L12 Co3Nb / SevenNet-0 (machine-learned potential) (remark: without LO-TO splitting) / highest-frequency Γ mode without LO–TO splitting 206 cm-1
ZnHgS2 (P3m1) / Stillinger-Weber (force field) (remark: without LO-TO splitting) / highest-frequency Γ mode without LO–TO splitting 449 cm-1
Cd2SeTe (R3m), +1.5% biaxial strain in the (0001) plane / PET-OMat-S (machine-learned potential) (remark: without LO-TO splitting) / highest-frequency Γ mode without LO–TO splitting 161 cm-1
PdCo3Si8 (Cmmm) / GFN1-xTB (tight binding) (remark: without LO-TO splitting) / highest-frequency Γ mode without LO–TO splitting 397 cm-1
AgRbI2 (P-3m1), under 4 GPa / DFT (PBEsol) (remark: without LO-TO splitting) / highest-frequency Γ mode without LO–TO splitting 127 cm-1
HfTi2N3 (I4/mmm) / PET-MAD-S 1.6 (machine-learned potential) (remark: without LO-TO splitting) / highest-frequency Γ mode without LO–TO splitting 577 cm-1
Hf3Ca3Ge2C2 (P-4m2) / PET-MAD-S 1.6 (machine-learned potential) (remark: without LO-TO splitting) / highest-frequency Γ mode without LO–TO splitting 679 cm-1
boron phosphide (P-6m2) / rev-vdW-DF2 (remark: without LO-TO splitting) / highest-frequency Γ mode without LO–TO splitting 965 cm-1; vs experiment: BP (zinc blende, F-43m): highest zone-centre phonon 794 cm⁻¹ (300 K, Raman scattering)
Mg2CaSb2 (P-3m1), (0001) biaxial strain, ε = +1.5% / DFT (PBEsol) (remark: without LO-TO splitting) / highest-frequency Γ mode without LO–TO splitting 240 cm-1
CoTi (Pm-3m), (001) biaxial strain, ε = -3% / MEAM (force field) (remark: not the ground state; without LO-TO splitting) / highest-frequency Γ mode without LO–TO splitting 313 cm-1
PdPt2 (P-3m1) / DFT (PBE) (remark: without LO-TO splitting) / highest-frequency Γ mode without LO–TO splitting 186 cm-1
MgZn2Br6 (P-3m1) / PET-OMAD-S (machine-learned potential) (remark: without LO-TO splitting) / highest-frequency Γ mode without LO–TO splitting 433 cm-1
NbTaO5 (I4mm) / DFT (PBEsol) (remark: without LO-TO splitting) / highest-frequency Γ mode without LO–TO splitting 1023 cm-1
In2Ga2AlN5 (R-3m) / MACE-MPA-0 (machine-learned potential) (remark: without LO-TO splitting) / highest-frequency Γ mode without LO–TO splitting 643 cm-1
NbW3 (Cmmm) / DFT (PBEsol) (remark: without LO-TO splitting) / highest-frequency Γ mode without LO–TO splitting 232 cm-1
HgSrPBr (Pmm2), uniaxially strained by +1% along [001] / PET-OMAD-S+D3(BJ) (machine-learned potential) (remark: without LO-TO splitting) / highest-frequency Γ mode without LO–TO splitting 346 cm-1